r2SCAN+rVV10 gives ZnSr2N2 (space group I4/mmm) (fixed Ca2ZnN2 cell) a theoretical lowest direct band-gap energy E_dir of 1.042 eV. HSE06@PBE gives BPS4 (space group I222) a theoretical lowest direct band-gap energy E_dir of 3.233 eV. Measurements on BPS4 (alloy, Ibam) find a band gap of 3.3 eV (UV-vis-NIR spectroscopy). DFT-r2SCAN gives ordered Ba0.5Ca0.5SnO3 (space group P4/mmm) a theoretical lowest direct band-gap energy E_dir of 2.333 eV. HSE06@PBE predicts that RbLiTa2O6 (space group Pmm2) (+2% uniaxial strain along [100], other dimensions held) has a theoretical lowest direct band-gap energy E_dir of 4.096 eV.